At the PET-MAD-S 1.6 (machine-learned potential) level, fluorite-type AuGa2 shows a formation energy of -0.24 eV per atom.

According to MS2, A15 trivanadium silicide (space group Pm-3n, No. 223) has a density of states within about 0.2 eV of the Fermi level of 1.464 states/eV per atom.

According to PBEsol, ZrPdSi (space group F-43m, No. 216) has a calculated smallest direct gap of 1.193 eV.

According to PBEsol, B1 hafnium(IV) carbide (+3% shear, axes [001] and [110]) has a density of states within about 0.2 eV of the Fermi level of 0.146 states/eV per atom, a Drude plasma energy (mean over directions) of 3.604 eV, a resistivity times mean free path, ρλ (mean over directions) of 26.77 10⁻¹⁶ Ω m², an energy relative to the unstrained cell of 5.986 meV/atom and a shear stress of 5.215 GPa.

According to PET-OMat-S (machine-learned potential), Ni2AgGe (space group Fm-3m, No. 225) has a volume of 13.3 Å³ per atom.

At the PBE level, IrRhAl2 (space group P4/mmm, No. 123) shows a density of states within about 0.2 eV of the Fermi level of 0.307 states/eV per atom and a mean Fermi velocity of 4.350 10⁵ m/s.

According to PBEsol, rocksalt zirconium(III) nitride (+1.5% [110] uniaxial strain) has a phonon-limited resistivity at 300 K of 11.7 μΩ cm. In experiments on unstrained ZrN (cubic (A1), Fm-3m), the resistivity is 13.6 μΩ cm.

According to PBEsol, LaIn3 (space group Pm-3m, No. 221) has a volume of 26.0 Å³ per atom.

At the MACE-MPA-0 (machine-learned potential) level, TaTiNbN3 (space group I4mm, No. 107) (remark: without LO-TO splitting) shows a highest zone-center phonon of 528 cm⁻¹.

According to r2SCAN, Li2ZnGe (space group F-43m, No. 216) has a shear modulus (Hill average) of 46.33 GPa, a Young's modulus (Hill average) of 108.2 GPa, an elastic constant C11 of 91.83 GPa, an elastic constant C12 of 35.38 GPa and an elastic constant C44 of 64.57 GPa.

According to EAM (force field), PtAgCu2 (space group I-4m2, No. 119) has a volume of 13.6 Å³ per atom.

At the PBEsol level, VPd2 (space group Immm, No. 71) (remark: without LO-TO splitting) shows a highest zone-center phonon of 232 cm⁻¹.

At the MS2 level, fluorite-type SnO2 (space group Fm-3m) (remark: doubtful: it includes the strain energy of another functional's geometry) shows an energy relative to the rutile structure of 249.2 meV/atom.

At the PBEsol level, O3-NaRhO2 (space group R-3m) shows a shear modulus (Hill average) of 70.26 GPa, a Young's modulus (Hill average) of 178.6 GPa, an elastic constant C11 of 282.6 GPa, an elastic constant C12 of 92.40 GPa, an elastic constant C13 of 75.26 GPa and an elastic constant C33 of 163.2 GPa.

At the WC level, molybdenum (+1.5% shear, axes [001] and [110]) (remark: doubtful) shows an energy relative to the unstrained cell of 1.292 meV/atom.

At the PBEsol level, caesium silver antimony chloride double perovskite (ε_biax = +1.2% in the (111) plane) (remark: without LO-TO splitting) shows a highest zone-center phonon of 264 cm⁻¹. Experiment gives unstrained Cs2AgSbCl6 (Fm-3m) a highest zone-centre phonon of 288 cm⁻¹ (powder, Raman).